First-principles data

VAlGaO₄F (C2/m), temperature: 300 by Boltzmann equation in PET-OMat, on a structure that the potential relaxed and DFT didn't => coherence fraction κ_C/κ_L at 300 K (MLIP, BTE) 3.88 %, proportion of heat-carrying phonon scattering due to 4-phonon interactions at 300 K (Peierls-Boltzmann equation, machine-learning force field) 5.4 %, cutoff MFP giving half of the total lattice thermal conductivity at 300 K by the BTE with a machine-learned force field 23.3 nm, aa component of the lattice thermal conductivity tensor at 300 K (phonon Boltzmann equation, ML interatomic potential) 5.73 W/(m K), MLIP-BTE κ_l ∥ b at 300 K 18.75 W/(m K), lattice thermal conductivity κ_L in the c direction at 300 K from the phonon BTE with a machine learning interatomic potential 4.83 W/(m K)
NiBaO₃ (P6₃/mmc), temperature: 300, grain: 50 by Boltzmann equation in PET-MAD, on a structure that the potential relaxed and DFT didn't => coherence fraction κ_C/κ_L at 300 K (MLIP, BTE) 0.83 %, proportion of heat-carrying phonon scattering due to 4-phonon interactions at 300 K (Peierls-Boltzmann equation, machine-learning force field) 11.4 %, cutoff MFP giving half of the total lattice thermal conductivity at 300 K by the BTE with a machine-learned force field 24.1 nm, aa component of the lattice thermal conductivity tensor at 300 K (phonon Boltzmann equation, ML interatomic potential) 3.13 W/(m K), MLIP-BTE κ_l ∥ b at 300 K 3.13 W/(m K), lattice thermal conductivity κ_L in the c direction at 300 K from the phonon BTE with a machine learning interatomic potential 43.89 W/(m K)
PbAl2O4 (Ama2), temperature: 300 by Boltzmann equation in PET-MAD, on a structure that the potential relaxed and DFT didn't => coherence fraction κ_C/κ_L at 300 K (MLIP, BTE) 13.95 %, proportion of heat-carrying phonon scattering due to 4-phonon interactions at 300 K (Peierls-Boltzmann equation, machine-learning force field) 12.6 %, cutoff MFP giving half of the total lattice thermal conductivity at 300 K by the BTE with a machine-learned force field 3.6 nm, aa component of the lattice thermal conductivity tensor at 300 K (phonon Boltzmann equation, ML interatomic potential) 2.16 W/(m K), MLIP-BTE κ_l ∥ b at 300 K 3.34 W/(m K), lattice thermal conductivity κ_L in the c direction at 300 K from the phonon BTE with a machine learning interatomic potential 2.25 W/(m K)
ordered Ga₀.₅Al₀.₅F₃ (R3̄), temperature: 300 by Boltzmann equation in PET-MAD, on a structure that the potential relaxed and DFT didn't => coherence fraction κ_C/κ_L at 300 K (MLIP, BTE) 3.23 %, proportion of heat-carrying phonon scattering due to 4-phonon interactions at 300 K (Peierls-Boltzmann equation, machine-learning force field) 6.4 %, cutoff MFP giving half of the total lattice thermal conductivity at 300 K by the BTE with a machine-learned force field 20.8 nm, aa component of the lattice thermal conductivity tensor at 300 K (phonon Boltzmann equation, ML interatomic potential) 10.06 W/(m K), MLIP-BTE κ_l ∥ b at 300 K 10.06 W/(m K), lattice thermal conductivity κ_L in the c direction at 300 K from the phonon BTE with a machine learning interatomic potential 13.99 W/(m K)
ZnCaO₂ (Pnma), temperature: 300 by Boltzmann equation in PET-MAD, on a structure that the potential relaxed and DFT didn't => coherence fraction κ_C/κ_L at 300 K (MLIP, BTE) 13.46 %, proportion of heat-carrying phonon scattering due to 4-phonon interactions at 300 K (Peierls-Boltzmann equation, machine-learning force field) 12.0 %, cutoff MFP giving half of the total lattice thermal conductivity at 300 K by the BTE with a machine-learned force field 4.7 nm, aa component of the lattice thermal conductivity tensor at 300 K (phonon Boltzmann equation, ML interatomic potential) 3.35 W/(m K), MLIP-BTE κ_l ∥ b at 300 K 5.65 W/(m K), lattice thermal conductivity κ_L in the c direction at 300 K from the phonon BTE with a machine learning interatomic potential 2.92 W/(m K)
rhombohedral LaAlO3 (R-3c), temperature: 300, grain: 20 by Boltzmann equation in PET-MAD, on a structure that the potential relaxed and DFT didn't => coherence fraction κ_C/κ_L at 300 K (MLIP, BTE) 7.00 %, proportion of heat-carrying phonon scattering due to 4-phonon interactions at 300 K (Peierls-Boltzmann equation, machine-learning force field) 7.0 %, cutoff MFP giving half of the total lattice thermal conductivity at 300 K by the BTE with a machine-learned force field 5.1 nm, aa component of the lattice thermal conductivity tensor at 300 K (phonon Boltzmann equation, ML interatomic potential) 11.29 W/(m K), MLIP-BTE κ_l ∥ b at 300 K 11.29 W/(m K), lattice thermal conductivity κ_L in the c direction at 300 K from the phonon BTE with a machine learning interatomic potential 12.92 W/(m K) [measured: thermal conductivity 9 W/(m K) (295 K), thermal conductivity 11.5 W/(m K) (295 K, dc heated bar)]
Al₂TlNaO₄ (Pbca), temperature: 300 by Boltzmann equation in PET-MAD, on a structure that the potential relaxed and DFT didn't => coherence fraction κ_C/κ_L at 300 K (MLIP, BTE) 41.95 %, proportion of heat-carrying phonon scattering due to 4-phonon interactions at 300 K (Peierls-Boltzmann equation, machine-learning force field) 9.9 %, cutoff MFP giving half of the total lattice thermal conductivity at 300 K by the BTE with a machine-learned force field 3.8 nm, aa component of the lattice thermal conductivity tensor at 300 K (phonon Boltzmann equation, ML interatomic potential) 2.00 W/(m K), MLIP-BTE κ_l ∥ b at 300 K 1.76 W/(m K), lattice thermal conductivity κ_L in the c direction at 300 K from the phonon BTE with a machine learning interatomic potential 1.94 W/(m K)
Mg₁₁La₂Ba₂Tl₂F₃₄ (P1̄), temperature: 300 by Boltzmann equation in PET-MAD, on a structure that the potential relaxed and DFT didn't => coherence fraction κ_C/κ_L at 300 K (MLIP, BTE) 64.92 %, proportion of heat-carrying phonon scattering due to 4-phonon interactions at 300 K (Peierls-Boltzmann equation, machine-learning force field) 8.3 %, cutoff MFP giving half of the total lattice thermal conductivity at 300 K by the BTE with a machine-learned force field 2.3 nm, aa component of the lattice thermal conductivity tensor at 300 K (phonon Boltzmann equation, ML interatomic potential) 1.13 W/(m K), MLIP-BTE κ_l ∥ b at 300 K 1.14 W/(m K), lattice thermal conductivity κ_L in the c direction at 300 K from the phonon BTE with a machine learning interatomic potential 1.09 W/(m K)
PtNiTi₂Ge₂ (P4̄m2), temperature: 300 by Boltzmann equation in PET-MAD, on a structure that the potential relaxed and DFT didn't => coherence fraction κ_C/κ_L at 300 K (MLIP, BTE) 0.57 %, proportion of heat-carrying phonon scattering due to 4-phonon interactions at 300 K (Peierls-Boltzmann equation, machine-learning force field) 2.8 %, cutoff MFP giving half of the total lattice thermal conductivity at 300 K by the BTE with a machine-learned force field 81.9 nm, aa component of the lattice thermal conductivity tensor at 300 K (phonon Boltzmann equation, ML interatomic potential) 12.74 W/(m K), MLIP-BTE κ_l ∥ b at 300 K 12.74 W/(m K), lattice thermal conductivity κ_L in the c direction at 300 K from the phonon BTE with a machine learning interatomic potential 10.37 W/(m K)
ZnAlRhO4 (Imma), temperature: 300 by Boltzmann equation in PET-MAD, on a structure that the potential relaxed and DFT didn't => coherence fraction κ_C/κ_L at 300 K (MLIP, BTE) 0.96 %, proportion of heat-carrying phonon scattering due to 4-phonon interactions at 300 K (Peierls-Boltzmann equation, machine-learning force field) 5.0 %, cutoff MFP giving half of the total lattice thermal conductivity at 300 K by the BTE with a machine-learned force field 161.7 nm, aa component of the lattice thermal conductivity tensor at 300 K (phonon Boltzmann equation, ML interatomic potential) 31.94 W/(m K), MLIP-BTE κ_l ∥ b at 300 K 36.54 W/(m K), lattice thermal conductivity κ_L in the c direction at 300 K from the phonon BTE with a machine learning interatomic potential 35.93 W/(m K)
BiLiKCsO₃ (P2₁/m), temperature: 300 by Boltzmann equation in PET-MAD, on a structure that the potential relaxed and DFT didn't => coherence fraction κ_C/κ_L at 300 K (MLIP, BTE) 14.00 %, proportion of heat-carrying phonon scattering due to 4-phonon interactions at 300 K (Peierls-Boltzmann equation, machine-learning force field) 14.0 %, cutoff MFP giving half of the total lattice thermal conductivity at 300 K by the BTE with a machine-learned force field 10.0 nm, aa component of the lattice thermal conductivity tensor at 300 K (phonon Boltzmann equation, ML interatomic potential) 1.15 W/(m K), MLIP-BTE κ_l ∥ b at 300 K 1.38 W/(m K), lattice thermal conductivity κ_L in the c direction at 300 K from the phonon BTE with a machine learning interatomic potential 0.96 W/(m K)
Os3GaAlSi3 (P-1), temperature: 300 by Boltzmann equation in PET-MAD, on a structure that the potential relaxed and DFT didn't => coherence fraction κ_C/κ_L at 300 K (MLIP, BTE) 2.75 %, proportion of heat-carrying phonon scattering due to 4-phonon interactions at 300 K (Peierls-Boltzmann equation, machine-learning force field) 3.7 %, cutoff MFP giving half of the total lattice thermal conductivity at 300 K by the BTE with a machine-learned force field 66.0 nm, aa component of the lattice thermal conductivity tensor at 300 K (phonon Boltzmann equation, ML interatomic potential) 8.54 W/(m K), MLIP-BTE κ_l ∥ b at 300 K 8.31 W/(m K), lattice thermal conductivity κ_L in the c direction at 300 K from the phonon BTE with a machine learning interatomic potential 8.61 W/(m K)
LiBaSr4SbTe4 (P4/nmm), temperature: 300 by Boltzmann equation in PET-MAD, on a structure that the potential relaxed and DFT didn't => coherence fraction κ_C/κ_L at 300 K (MLIP, BTE) 5.21 %, proportion of heat-carrying phonon scattering due to 4-phonon interactions at 300 K (Peierls-Boltzmann equation, machine-learning force field) 13.8 %, cutoff MFP giving half of the total lattice thermal conductivity at 300 K by the BTE with a machine-learned force field 20.6 nm, aa component of the lattice thermal conductivity tensor at 300 K (phonon Boltzmann equation, ML interatomic potential) 5.03 W/(m K), MLIP-BTE κ_l ∥ b at 300 K 5.03 W/(m K), lattice thermal conductivity κ_L in the c direction at 300 K from the phonon BTE with a machine learning interatomic potential 2.73 W/(m K)
Ga₅O₁₂B₃ (R3̄c), temperature: 300 by Boltzmann equation in PET-MAD, on a structure that the potential relaxed and DFT didn't => coherence fraction κ_C/κ_L at 300 K (MLIP, BTE) 13.65 %, proportion of heat-carrying phonon scattering due to 4-phonon interactions at 300 K (Peierls-Boltzmann equation, machine-learning force field) 7.7 %, cutoff MFP giving half of the total lattice thermal conductivity at 300 K by the BTE with a machine-learned force field 32.2 nm, aa component of the lattice thermal conductivity tensor at 300 K (phonon Boltzmann equation, ML interatomic potential) 5.30 W/(m K), MLIP-BTE κ_l ∥ b at 300 K 5.30 W/(m K), lattice thermal conductivity κ_L in the c direction at 300 K from the phonon BTE with a machine learning interatomic potential 4.19 W/(m K)
Rb₂Si₂O₅ (I4₁/a), temperature: 300 by Boltzmann equation in PET-MAD, on a structure that the potential relaxed and DFT didn't => coherence fraction κ_C/κ_L at 300 K (MLIP, BTE) 22.06 %, proportion of heat-carrying phonon scattering due to 4-phonon interactions at 300 K (Peierls-Boltzmann equation, machine-learning force field) 12.0 %, cutoff MFP giving half of the total lattice thermal conductivity at 300 K by the BTE with a machine-learned force field 9.1 nm, aa component of the lattice thermal conductivity tensor at 300 K (phonon Boltzmann equation, ML interatomic potential) 0.98 W/(m K), MLIP-BTE κ_l ∥ b at 300 K 0.98 W/(m K), lattice thermal conductivity κ_L in the c direction at 300 K from the phonon BTE with a machine learning interatomic potential 0.72 W/(m K)
NaHgCdInTe4 (I-4), temperature: 300 by Boltzmann equation in PET-MAD, on a structure that the potential relaxed and DFT didn't => coherence fraction κ_C/κ_L at 300 K (MLIP, BTE) 8.25 %, proportion of heat-carrying phonon scattering due to 4-phonon interactions at 300 K (Peierls-Boltzmann equation, machine-learning force field) 26.8 %, cutoff MFP giving half of the total lattice thermal conductivity at 300 K by the BTE with a machine-learned force field 30.4 nm, aa component of the lattice thermal conductivity tensor at 300 K (phonon Boltzmann equation, ML interatomic potential) 0.90 W/(m K), MLIP-BTE κ_l ∥ b at 300 K 0.90 W/(m K), lattice thermal conductivity κ_L in the c direction at 300 K from the phonon BTE with a machine learning interatomic potential 0.70 W/(m K)